{"formula": "La5InAl4", "sg": "P4/mmm", "xc": "DFT (r2SCAN)", "cell length a [angstrom]": 3.830, "lattice parameter c [angstrom]": 19.33}
{"formula": "TaMo10", "sg": "C2/m", "xc": "DFT (r2SCAN)", "cell length a [angstrom]": 13.04, "lattice parameter b [angstrom]": 4.470, "lattice parameter c [angstrom]": 6.891}
{"formula": "A15 Ta3Sn", "case": "Cd replacing Sn (Cd_{Sn}), substitution level 1/8", "xc": "DFT (r2SCAN)", "cell length a [angstrom]": 5.292, "average distance from the impurity site to the 12 nearest atoms [angstrom]": 2.971, "volume change per atom [%]": -0.050}
{"formula": "Sc2CuAl", "sg": "P4/mmm", "case": "Zr substituting for Sc, 6.25% Zr", "xc": "DFT (r2SCAN)", "cell length a [angstrom]": 3.237, "lattice parameter c [angstrom]": 6.953, "volume change per atom [%]": -0.169}
{"formula": "cubic Laves phase TmAl2", "xc": "DFT-PBEsol", "cell length a [angstrom]": 7.782, "measured": "a = 7.78 Å (powder)"}
{"formula": "Nb5Si2P", "sg": "Fmmm", "xc": "DFT (r2SCAN)", "cell length a [angstrom]": 9.242, "lattice parameter b [angstrom]": 9.245, "lattice parameter c [angstrom]": 11.85}
{"formula": "Sr2Ir2InSi", "sg": "P4mm", "xc": "DFT (r2SCAN)", "cell length a [angstrom]": 4.349, "lattice parameter c [angstrom]": 7.722}
{"formula": "Ca2Pd3AuSi4", "sg": "P-4m2", "case": "In replacing Au (In_{Au}), substitution level 1/4", "xc": "DFT (r2SCAN)", "cell length a [angstrom]": 4.237, "lattice parameter c [angstrom]": 9.948, "average distance from the impurity site to the 4 nearest atoms [angstrom]": 2.625, "volume change per atom [%]": 0.774}